Simulation summary

Formula & Space group & System & lab value & Theory & Volume [Å³/atom] \\
\hline
L11 PtCu & R-3m & +0.5% biaxial strain in the (0001) plane & - & PET-OMAD-S (machine-learned potential) & 13.5 \\
A15 Mo3Si & Pm-3n & -3% biaxial strain in the (110) plane & unstrained Mo3Si (Pm-3n): volume 14.58 Å³/atom (diffraction) & GGA-PBEsol & 13.9 \\